Simulation summary

[r2SCAN] CsCl-type TiPd: cell volume per atom = 16 Å^3/atom [measured: volume = 16.08 Å³/atom (diffraction)]
[HSE06@PBE] K2NaCl3 (I4/mmm), -2% biaxial strain in the (001) plane: calculated direct band gap = 6.249 eV
[GFN1-xTB (tight binding)] monoclinic TiO, -3% (001) biaxial strain (remark: doubtful: it relaxed to a cell whose proportions differ from the given one's by over 8%): DOS within ~0.2 eV of E_F = 1.301 states/eV per atom, strain energy per atom = 12.58 meV atom⁻¹, avg. in-plane stress (+ = tension) = -6.363 GPa
[HSE06@PBE] Ga₂AlAs₂Sb (#8): calculated direct band gap = 0.947 eV
[PBEsol] Ni₅Cu₃In₄ (#156), [0001] axis strained uniaxially by +1%: mean lateral strain ε_lat = -0.252 %
[r2SCAN] HgZnGaSb₂ (#10): DOS within ~0.2 eV of E_F = 0.391 states/eV per atom
[r2SCAN] LiRh₃Co₂O₈ (#160): maximum atom-resolved spin moment = 2.650 Bohr magnetons
[LDA] FeGe₂Te₂Se (#1) (remark: not the ground state): DOS within ~0.4 eV of E_F = 0.807 states/eV per atom, spin polarization near E_F = -46.62 %, maximum atom-resolved spin moment = 2.670 Bohr magnetons
[PBEsol] CsCl-type FeAl: C44 = 152.2 GPa, maximum atom-resolved spin moment = 0.734 Bohr magnetons [measured: ordered moment = 0 μB (for Fe)]
[PBE+U] Ba₂Cr₂MnO₈ (#12): net magnetization = 0.5 μB per atom
[SevenNet-l3i5 (machine-learned potential)] HfTaNbN₃ (#107) (remark: doubtful: it relaxed to a cell whose proportions differ from the given one's by over 8%): C44 = 76.13 GPa, isotropic Poisson ratio (VRH) = 0.289, polycrystalline longitudinal elastic wave velocity v_l = 5.354 km/s, v_t (polycrystal) = 2.917 km/s, Debye temperature from elastic wave velocities = 427.9 K
[PBE] Ti₂CN (#25), [010] axis strained uniaxially by +0.8%: cell volume per atom = 10 Å^3/atom